Simulation summary

r2SCAN run on SrAu2S4 in I41/a finished: heat of formation = -0.79 eV per atom
r2SCAN run on Cs8Ag2HgO in P-1 finished: heat of formation = -0.27 eV per atom
r2SCAN+rVV10 run on Ba3Sb2 in P-3m1, No. 164 finished: heat of formation = -1.28 eV per atom; vs expt.: Ba3Sb2 (phase not stated): formation enthalpy = -175 kcal/mol (298 K)
r2SCAN+rVV10 run on C4H7NO4 in P21, No. 4 finished: heat of formation = -0.69 eV per atom; vs expt.: formation enthalpy = -970 kJ/mol